Computed values

AgMn4C2As in P-6m2 / HISS (remark: doubtful) / DOS near E_F (about ±0.2 eV): 0.332 states/eV per atom
VSb3S8 in R-3m / vdW-DF (remark: doubtful: it includes the strain energy of another functional's geometry) / formation enthalpy: -0.39 eV atom⁻¹
Bi2FeO6 in Pnnm, at 20 gigapascals / SCAN+rVV10 / DOS near E_F (about ±0.4 eV): 0.248 states/eV per atom / spin polarisation in the vicinity of the Fermi level: 5.33 % / maximum spin magnetic moment on a single atom: 0.955 Bohr magnetons
Ag3Rb2CsAs2 in R-3m / BLYP / conduction-band effective mass: 0.36 m₀
NbInP2O8 in C2/m, at 3 gigapascals / r2SCAN meta-GGA / index of refraction at 193 nm: 1.741 / extinction coefficient k at 193 nm: 0.945
NiPt2Si in Fmmm / r2SCAN meta-GGA (remark: doubtful: the average over energy may be far from the value at the Fermi level itself, and can even change the other way) / DOS near E_F (about ±0.4 eV): 0.488 states/eV per atom
Al6Te2Se3S in P3m1, biaxially strained by +2% in the (0001) plane / HSE06+D3 / calculated smallest valence-to-conduction band gap at the same k-point: 2.097 eV / orientationally averaged effective hole mass (harmonic average): 0.563 m₀ / elastic strain energy: 6.797 meV atom⁻¹ / mean in-plane stress σ_∥ (positive = tensile): 2.027 GPa
Ga2Ag2Pr in I4/mmm / BEEF-vdW / volume per atom: 21.7 A^3/atom
PdCo2Fe in P3m1 / DFT-LDA / DOS near E_F (about ±0.2 eV): 1.042 states/eV per atom / Fermi velocity averaged over the Fermi surface: 2.788 10⁵ m/s / spin polarisation in the vicinity of the Fermi level: -56.11 % / maximum spin magnetic moment on a single atom: 2.514 Bohr magnetons / spin-orbit-induced magnetic anisotropy energy (positive for an easy axis): 0.032 meV atom⁻¹ / uniaxial magnetocrystalline anisotropy constant K_u (positive for easy axis): 0.440 MJ/m³
Ba5AuZn4 in P4/mmm / DFT (PBEsol) / DOS near E_F (about ±0.2 eV): 0.850 states/eV per atom / Hill shear modulus: 15.14 GPa / aggregate Young's modulus Y (VRH): 38.26 GPa / elastic modulus C11: 41.69 GPa / elastic modulus C12: 19.34 GPa / elastic modulus C13: 20.04 GPa
YPdCd in P-62m / TM (remark: doubtful: it includes the strain energy of another functional's geometry) / formation enthalpy: -0.64 eV atom⁻¹
VHf4C2N3 in I4mm / HSE06 hybrid DFT / calculated energy band gap: 0.00 eV
Ru8Ir in I4/mmm / GFN1-xTB (tight binding) / volume per atom: 14.1 A^3/atom
Ca2SnZnO4 in P2/m, at 16 GPa / HSE06 hybrid DFT / calculated energy band gap: 1.47 eV
Cu2GeP2 in I-42d / DFT (PBEsol) / reflectance (589 nm): 50.49 % / index of refraction at 589 nm: 5.179 / extinction coefficient k at 589 nm: 1.914 / index of refraction at 193 nm: 1.502 / extinction coefficient k at 193 nm: 2.453
InB5N4P2 in P-6m2 / r2SCAN+rVV10 / volume per atom: 13.9 A^3/atom
CoPd4Ni2Cu in P4mm, +2% biaxial strain in the (001) plane / r2SCAN meta-GGA / DOS near E_F (about ±0.2 eV): 0.965 states/eV per atom / spin polarisation in the vicinity of the Fermi level: -69.72 % / maximum spin magnetic moment on a single atom: 2.232 Bohr magnetons / elastic strain energy: 4.046 meV atom⁻¹ / mean in-plane stress σ_∥ (positive = tensile): 2.465 GPa
HfNbS2Te2 in P3m1 / HSE06 hybrid DFT / calculated energy band gap: 0.00 eV
H2FeO2 in P-3m1 / rev-vdW-DF2 / magnetic moment per atom: 0.80 Bohr magnetons per atom
ScGeNO2 in Imma, on the lattice of ScTiNO2 / DFT (PBEsol) / onset of the high-absorption region (α ≥ 10/μm): 2.456 eV / reflectance (589 nm): 26.32 % / index of refraction at 589 nm: 3.100 / extinction coefficient k at 589 nm: 0.132 / index of refraction at 193 nm: 1.959 / extinction coefficient k at 193 nm: 1.617
Pt4ScMgSi2 in Amm2 / DFT (PBEsol) / formation enthalpy: -0.98 eV atom⁻¹
W4Ag in I4/m / r2SCAN+SOC / formation enthalpy: 0.52 eV atom⁻¹
MoHfSe3Te in Pm / r2SCAN+rVV10 / formation enthalpy: -0.86 eV atom⁻¹
MoW2NbS8 in Pmm2, shear strain of +2.4% between the [001] and [100] directions / GFN1-xTB (tight binding) / DOS near E_F (about ±0.4 eV): 0.390 states/eV per atom / elastic strain energy: 1.956 meV atom⁻¹ / shearing stress: 1.540 GPa
Hf2CuCeN4 in Cmcm, biaxially strained by +0.8% in the (001) plane / DFT (PBEsol) / DOS near E_F (about ±0.4 eV): 0.923 states/eV per atom / spin polarisation in the vicinity of the Fermi level: 40.19 % / maximum spin magnetic moment on a single atom: 0.371 Bohr magnetons / elastic strain energy: 2.425 meV atom⁻¹ / mean in-plane stress σ_∥ (positive = tensile): 3.946 GPa
SrIr2Si2 in I4/mmm, -3% uniaxial strain along [100] / HSEsol / DOS near E_F (about ±0.2 eV): 0.210 states/eV per atom
C4H3BrN2 in P2_1/c, at 2 gigapascals / HSE06+D3(BJ) / volume per atom: 10.9 A^3/atom; vs experiment: C4H3BrN2 (P21/c) at ambient pressure: volume = 12.61 Å³/atom (193 K, diffraction)
Sc4Co2Sn5 in C2/m / DFT (PBEsol) / formation enthalpy: -0.55 eV atom⁻¹
YScSe2O6F2 in Pm, +1.6% biaxial strain in the (010) plane, other dimensions held / MACE-MPA-0 (machine-learned potential) / elastic strain energy: 3.990 meV atom⁻¹ / mean in-plane stress σ_∥ (positive = tensile): 2.357 GPa
AlGa3N2As2 in P3m1 / r2SCAN+SOC / formation enthalpy: -0.34 eV atom⁻¹
GaAgPdBa in R3m / DFT (PBEsol) / volume per atom: 24.2 A^3/atom
AlCuSiTe4 in I-4, biaxially strained by -2% in the (001) plane / HSE06 hybrid DFT / calculated smallest valence-to-conduction band gap at the same k-point: 2.163 eV